Simulation summary

Calculations on Mg16Ge16Sb31N (P2, #3) with HSEsol yield a volume per atom of 30 Å³ per atom.

With DFT-HSE06, we obtain for TlVO3 (Pbcm, #57) a theoretical energy gap of 4.0 eV.

With DFT-r2SCAN, we obtain for Zn5In4Ga4S17 (I-4, #82) an ε_elec from r2SCAN of 5.65.

With DFT-r2SCAN, we obtain for LiCe2Os3 (C2/m, #12) a density of 13.11 g cm⁻³, an E_compound − E_competing phases of 79 meV atom⁻¹, a cohesive energy Ec of 5.77 eV/atom and a DOS at the Fermi level of 1.28 per eV per atom.

Calculations on WAlGe (P3_212, #153) (slab: large) with DFT-r2SCAN (remark: +3.38 eV on another face) yield a r2SCAN adsorption energy of C relative to that of O of 3.08 eV.

With DFT-HSE06, we obtain for Bi2Zn2Sb4Te4Se2S5 (P-3m1, #164) a theoretical Eg^dir of 0.81 eV and a theoretical energy gap including spin-orbit interaction of 0.36 eV.

With DFT-r2SCAN, we obtain for Y3ZnPO3F2 (R-3m, #166) a modulus of elasticity in shear of 66 GPa and a Young's modulus of 168 GPa.

With r2SCAN+rVV10, we obtain for YBi12Cu6O14Se6 (P4mm) a density of 9.11 g cm⁻³, an E_compound − E_competing phases of 52 meV atom⁻¹, a cohesive energy Ec of 4.05 eV/atom and a DOS at the Fermi level of 0.15 per eV per atom.

Calculations on hexagonal Laves phase Mn2Co3Ge (P63/mmc) (double counting: fixed, kelvin: 600) with r2SCAN+DMFT at 600 K with a fixed double counting yield a magnetic-ion share of the DMFT DOS at the gap edge where that share is smaller (0 if gapless or if a wide band sets the gap) of 0.00 %.

With DFT-r2SCAN, we obtain for Ni5Sn (C2/m, #12) a modulus of elasticity in shear of 71 GPa and a Young's modulus of 188 GPa.

Calculations on CoSn (P6/mmm, #191) with DFT-r2SCAN yield a maximum on-site magnetic moment of 1.13 μ_B, a magnetization of 0.00 T, an absolute spin polarisation at the Fermi level of 0.00 % and a FM stabilisation energy against the most favourable competing order of -32 meV per magnetic atom.

With DFT-r2SCAN, we obtain for the (010) surface of La2Ni2Zn (Immm) (no spin) a workfunction of 3.4 eV.

With DFT-r2SCAN, we obtain for CeThTi6O16 (Cm, #8) a magnetic moment per atom of 0.0 μ_B/atom.

Calculations on interstitial He (He_i) in SrNb2O6 (P2_1/c, #14) with DFT-r2SCAN yield a binding energy Eb of one inserted He atom of -0.37 eV, a partial atomic volume of a single added He atom of 2.4 Å^3 and a ΔM_tot of the cell on adding one He atom of 0.00 μ_B.

With r2SCAN+rVV10, we obtain for Ag8Hg4Sn3MoTe8Se8 (C2, #5) a volume per atom of 30 Å³ per atom.

With DD-RSH-CAM, we obtain for Cs12SiTe3F10 (Im-3m, #229) a theoretical DD-RSH-CAM band gap of 4.51 eV.

Calculations on Ta3Rh2PtAl2Sb (I-4m2) with r2SCANh yield a formation energy from the elements of -0.7 eV/atom.

With r2SCANh, we obtain for Ca16AuTi15O48 (P1) (element: H) an avg. E_bind per interstitial H atom of 0.86 eV, a relative volume change on filling with hydrogen of 1.0 %, an incorporated H content x (atoms/f.u.) of 1 and a theoretical energy gap Eg of the hydrogen-filled host of 2.98 eV.

With DFT-r2SCAN, we obtain for Sc2RuGa (Fm-3m, #225) a formation energy from the elements of -0.6 eV/atom.

With DFT-PBEsol, we obtain for a (30-31) slab of CaRh2Zn3 (P6/mmm, #191) a surface energy γ of 1.4 J/m^2.

Calculations on Th5N6H2 (R-3m, #166) with DFT-r2SCAN yield a modulus of elasticity in shear of 52 GPa and a Young's modulus of 139 GPa.

With r2SCAN+U, we obtain for Pr2NiO4 (Cmce, #64) a volume per atom of 13 Å³ per atom. When it is measured, the volume is 13.16 Å³/atom (diffraction).

With DFT-r2SCAN, we obtain for 4H-GaAs (P6_3mc, #186) an ε_elec from r2SCAN of 11.33. When GaAs (F-43m) is measured, the electronic permittivity is 10.92.

With DFT-r2SCAN, we obtain for interstitial Cu in Li2BiNbO6 (R3) (remark: with one Li atom pushed out of its site) a binding energy Eb of one inserted Cu atom of -0.05 eV and a partial atomic volume of a single added Cu atom of 16.9 Å^3.